{"compound": "Tm6Pd2Al", "space_group": "Immm", "method": "r2SCAN meta-GGA", "average volume per atom [Å3/atom]": 24.7}
{"compound": "tetragonal MoGe2", "method": "r2SCAN meta-GGA", "average volume per atom [Å3/atom]": 15.1, "lab value": "MoGe2 (Pnma): volume = 15.65 Å³/atom (diffraction)"}
{"compound": "CaLaGa3OS6", "space_group": "P21", "method": "r2SCAN+rVV10", "average volume per atom [Å3/atom]": 21.7}
{"compound": "Ga2TeS2", "space_group": "I41md", "method": "rev-vdW-DF2", "average volume per atom [Å3/atom]": 25.7}